Simulation summary

Formula, Space group, observed, Functional, Calculated bandgap energy [eV]
AgCuS, Pnma, "AgCuS (room-temperature orthorhombic (beta), Cmc21): band gap = 0.9 eV (optical diffuse reflectance)", DFT-PBEsol, 0.32